Computed values

crystal; symmetry; observed; functional; rigidity modulus [GPa]; elastic modulus [GPa]
Nd2Te; No. 139; -; r2SCAN+rVV10; 31; 80
L12 Cu3Ag; Pm-3m; -; r2SCAN; 44; 119
rhombohedral Bi2Te3; R-3m; shear modulus = 18 GPa (polycrystal, 300 K, resonant ultrasound), Young's modulus = 32 GPa; r2SCAN; 13; 32
IrO3; No. 167; -; r2SCAN; 102; 244
Ti3Tc2Zn; No. 164; -; r2SCAN+rVV10; 72; 192
BaSi2B2O8; Pnma; -; r2SCAN; 60; 142
Mg3Pd3Zn2; No. 71; -; r2SCAN+rVV10; 45; 119
Ni6ZnGa8; Pm-3m; -; r2SCAN; 53; 142
AuSbTe; No. 12; -; r2SCAN+rVV10; 21; 53
Mg3SeS2; No. 9; -; r2SCAN; 20; 54
TbRhO3; Pnma; -; r2SCAN; 78; 208
Ta2NbC3; No. 164; -; r2SCAN; 226; 552